DFT results

With LDA, we obtain for the (110) surface of MgWRh2 in #123 (d_slab = 6.1 Å) a vacuum work function of 4.65 eV.
With r2SCAN, we obtain for Ca5AuZn4 in P4/mmm a density of states within about 0.4 eV of the Fermi energy of 0.634 states/eV per atom.
With MACE-MPA-0 (machine-learned potential), we obtain for ordered AlAs0.2P0.6Sb0.2 in #8 a B0 of 84 GPa.
With HISS, we obtain for CsHgBrI2 in #11 a calculated Eg of 3.67 eV.
With PBEsol, we obtain for a neutral Zr vacancy (site 3 of 3) in Zr8CO3 in C2/m (36-atom cell) a density of states within about 0.4 eV of the Fermi energy of 0.700 states/eV per atom.
Calculations on CrNi2 in I4/mmm with MEAM (force field) yield a cell volume per atom of 11.3 Å^3/atom.
Calculations on a Pd dopant on a Pt site in Ta4Pt in #87 (1-in-5 replacement) with r2SCAN yield a cell parameter a of 7.142 Å, a c-axis length of 3.407 Å, a doped-site bond distance d_avg, averaged over the 14 nearest neighbours of 3.021 Å and a volume change per atom of 0.037 %.
Calculations on Y2I3 in #12 with r²SCAN+D3(BJ) yield a cell parameter a of 18.74 Å, a b of 4.069 Å and a c-axis length of 10.91 Å.
Calculations on a Cd dopant on a Zn site (next to 2 Ge and 1 Zn) in La2Zn3Ge in #25 (1-in-12 replacement) with MACE-MPA-0 (machine-learned potential) yield a substitution energy of 0.31 eV.
With r²SCAN+SOC, we obtain for a neutral Pd-site vacancy in BaPdSb2 in #11 (supercell of 32 atoms) a density of states within about 0.4 eV of the Fermi energy of 0.382 states/eV per atom.
Calculations on Sr2NiGe in R3m with HSE06 (remark: doubtful: it includes the strain energy of another functional's geometry) yield a formation enthalpy of -0.39 eV per atom.
With r2SCAN, we obtain for the (11-20) surface of Pd2Te3 in R-3m (6.0 Å film) a calculated Eg of 0.00 eV.
Calculations on a neutral Cr vacancy in CrGe2F6 in P-1 (36-atom cell) with DD-r²SCANH yield a calculated largest eigenvalue gap in the neighborhood of the Fermi level of 4.628 eV, a calculated E_LUMO − E_HOMO of 4.628 eV, a net spin magnetisation per cell of 10 Bohr magnetons and a largest local spin magnetic moment μ_spin of 3.327 Bohr magnetons.
Calculations on the (010) surface of TiTa2Se4 in #12 (d_slab = 8.5 Å) with PBEsol yield a vacuum work function of 4.30 eV.
In experiments on CaMoO4 (I41/a), the volume is 12.99 Å³/atom (298 K, diffraction). Calculations on scheelite-type calcium molybdate in #88 with HSE06 yield a cell volume per atom of 13.1 Å^3/atom.
Calculations on Ca2Ta2NiPd11 in #139 with r2SCAN yield a formation enthalpy of -0.48 eV per atom.